Calculations on Cs2Te3 (cesium telluride) (Cmc21) with MACE-MPA-0 (machine-learned potential) (remark: doubtful: it relaxed to a cell whose proportions differ from the given one's by over 8%) yield an incompressibility of 10 GPa.
With revPBE, we obtain for WSiC2 (P3m1) (remark: doubtful: it includes the strain energy of another functional's geometry) a heat of formation of 0.21 eV per atom.
Calculations on silicon(IV) oxide (C2/c) (-2.25% biaxial strain in the (001) plane) with r²SCAN+D3(BJ) yield a calculated minimum direct band gap of 6.263 eV. Experiment gives unstrained SiO2 (P42/mnm) an optical gap of 8.75 eV (single crystal, 290 K, optical absorption threshold).
Calculations on omega-titanium (at 2 GPa) with optB88-vdW yield a calculated bandgap energy of 0.00 eV. Measurements on Ti (P63/mmc) at ambient pressure find a band gap of 0 eV (a metal, no gap).
Calculations on ordered Al0.5Ga0.5As0.5P0.5 (Pmm2) (-2.4% biaxial strain in the (010) plane) with GGA-PBE yield a mean atomic volume of 21.4 Å³ per atom.
With GGA-PBEsol, we obtain for β-trisilicon tetranitride (+2% uniaxial strain along [0001], other dimensions held) a static dielectric constant κ of 8.3. In experiments on unstrained Si3N4 (β, P63/m), the static permittivity is 7.9 (ceramic, 298 K).
With GGA-PBE, we obtain for Cu3PAs (P-6m2) (at 2 GPa) an electronic DOS in a window of about ±0.2 eV centered on the Fermi energy of 0.745 states/eV per atom.
With GGA-PBE, we obtain for Ti7NiSi8 (titanium nickel silicide) (Cm) (+0.8% biaxial strain in the (100) plane) an electronic DOS in a window of about ±0.4 eV centered on the Fermi energy of 0.541 states/eV per atom, an E_strain of 1.442 meV/atom and an average in-plane stress (tensile positive) of 1.970 GPa.
With MACE-MPA-0 (machine-learned potential), we obtain for AlGa7N3As5 (Cm) a polycrystalline shear modulus in the Voigt-Reuss-Hill approximation of 32.18 GPa and a Young's modulus (Voigt–Reuss–Hill average) of 83.75 GPa.
Calculations on zinc-blende cadmium(II) selenide with r2SCAN meta-GGA (remark: without LO-TO splitting) yield a highest optical phonon frequency at Γ of 163 cm⁻¹. Experimentally, it has a zone-centre TO phonon of 169 cm⁻¹ (zincblende, 300 K).
Calculations on an isolated sheet of SnMgO2 (tin magnesium oxide) with GGA-PBE yield a direction-averaged hole mass m_h (harmonic mean) of 1.522 mₑ.
With HSE03, we obtain for Pb2RuTaO6 (Pmm2) a magnetic moment of 0.10 Bohr magnetons per atom.
Calculations on ruthenium tetraoxide (C2/c) (-1.5% biaxial strain in the (100) plane) with PET-MAD-S 1.6+D3(BJ) (machine-learned potential) yield an E_strain of 0.509 meV/atom and an average in-plane stress (tensile positive) of -0.348 GPa.
Calculations on TaHfS3Se (P3m1) (-2.25% uniaxial strain along [1-100], other dimensions held) with PBE+D3(BJ) yield an electronic DOS in a window of about ±0.2 eV centered on the Fermi energy of 0.351 states/eV per atom, an E_strain of 4.873 meV/atom and a longitudinal stress in uniaxial tension (+) or compression (−) of -3.505 GPa.
Calculations on TiAlI6 (titanium aluminum iodide) (R3) (on the lattice of TiCrI6) with rVV10 yield a C44 of 7.43 GPa and a max. atomic spin moment m_s of 0.798 μB.
With DFT-LDA, we obtain for Cs2ZnS2 (cesium zinc sulfide) (Ibam) a m_e* of 0.26 mₑ.
Calculations on intermetallic RbLi4La (P6/mmm) (-3% uniaxial strain along [0001]) with MACE-MPA-0 (machine-learned potential) yield a lowest zone-centre optic mode frequency (negative when imaginary) of 26.79 cm⁻¹.
Calculations on In2Ga3AlP6 (indium gallium aluminum phosphide) (Cm) with GGA-PBEsol yield a mean atomic volume of 21.8 Å³ per atom.
Calculations on AlBiFe2O6 (aluminum bismuth iron oxide) (R3) with GGA-PBEsol yield a mass density of 7.000 g cm⁻³, a mean nearest-neighbour (NN) spacing of 1.945 Å, an a of 5.106 Å, a unit cell dimension c of 13.98 Å and an average distance from the Al site to its 6 nearest neighbors of 1.934 Å.
Calculations on barium aluminum tantalate (Fm-3m) with SCAN (remark: doubtful: it includes the strain energy of another functional's geometry) yield a heat of formation of -3.32 eV per atom.
With PBE+D3(BJ), we obtain for tungsten(IV) sulfide (P63/mmc) (at 2 GPa) a static dielectric constant κ of 12.1.
Calculations on Sc2AlBiO6 (scandium aluminum bismuth oxide) (R3) (R3 order with 25% unlike pairs) with HSE03 yield a calculated bandgap energy of 3.62 eV.
Calculations on monoclinic caustic soda with GGA-PBE yield an a of 3.436 Å, a length of lattice vector b of 3.421 Å, a mass density of 1.972 g cm⁻³, an interaxial angle β in the conventional cell of 106.5 degrees, a shortest Na–neighbor distance in the first coordination shell of 2.332 Å and a distance from sodium to the furthest atom in its first coordination sphere of 2.450 Å. As measured, NaOH (Cmcm) has a density of 2.03 g/cm³.
Calculations on TaSnSe4 (tantalum tin selenide) (P-3m1) (+3% biaxial strain in the (0001) plane) with PBE+D3(BJ) yield a mean atomic volume of 24.3 Å³ per atom.